| Compound | Symmetry | Case | Functional | Remark | Computed band gap [eV] | experiment |
|---|---|---|---|---|---|---|
| orthorhombic AgCu₂Al | Pmmn | (100) slab, 6.4 Å slab | HSEsol | - | 0.00 | - |
| Pt₂Ag | - | thin film exposing the (112̄0) face, roughly 12 Å in thickness, a {110} face of the cubic parent, outermost silver substituted with copper | PBEsol | - | 0.00 | - |
| orthorhombic TiRu₃P₂ | Pmc2₁ | (010) slab, 20.4 Å slab | rMS-RPBEl | - | 0.00 | - |
| tetragonal Ti₂CoPd | P4/mmm | (110) slab, 9.9 Å slab | r2SCAN | doubtful | 0.00 | - |
| CoSe2 | P-3m1 | - | HSE06 | - | 0.00 | CoSe2 (Pa-3): band gap = 0 eV (a metal, no gap) |
| hexagonal W₂Fe₃Si | P6₃/mmc | (101̄0) slab, 8.1 Å slab | r2SCAN | - | 0.00 | - |
| monoclinic Ta₂W₂C₃Si | C2/m | - | HSE12s | - | 0.00 | - |
| tetragonal LaIrAl₃ | I4mm | (100) slab, 4.3 Å slab | vdW-DF-C09 | - | 0.00 | - |
| rhombohedral cadmium metastannate | R3c | (112̄0) slab, 5.5 Å slab | HSE06 | - | 2.38 | bulk CdSnO3 (perovskite): band gap = 3.0 eV |
| HgZnSTe | Cm | - | vdW-DF-C09 | doubtful: the gap is so narrow that the bands may be crossed or inverted | 0.05 | - |
| monoclinic Si₈C₆SnGe | Pm | - | r2SCAN | - | 0.00 | - |
| orthorhombic HfPtPd₂ | Cmcm | (001) slab, 6.9 Å slab | r²SCAN+SOC | - | 0.00 | - |
| tetragonal Ir₅Co₄ | I4/mmm | - | r2SCAN | not the ground state | 0.00 | - |
| monoclinic InGa₄BAs₆ | Pm | - | PBEsol0 | - | 1.37 | - |
| rhombohedral YRuCo₂Ga₄ | R3̄m | (101̄0) slab, 4.7 Å slab | HSE06 | - | 0.00 | - |
| Ir2Pt | - | (010) film, about 12 Å thick, with Rh for the outermost Ir | vdW-DF-cx | - | 0.00 | - |